PBEsol gives TaCo2Ga (space group #225) (-1.2% biaxial strain parallel to (001)) an atomic volume of 12.6 Å³ per atom. In the lab, unstrained TaCo2Ga (Fm-3m) shows a volume of 12.99 Å³/atom (diffraction).
r2SCAN gives IrSbP (space group #14) (-1.5% biaxial strain parallel to (001)) (remark: doubtful) a relative permittivity ε_r (electronic contribution, averaged over directions) of 17.00 and a n_avg (long-wavelength limit, mean over directions) of 4.123.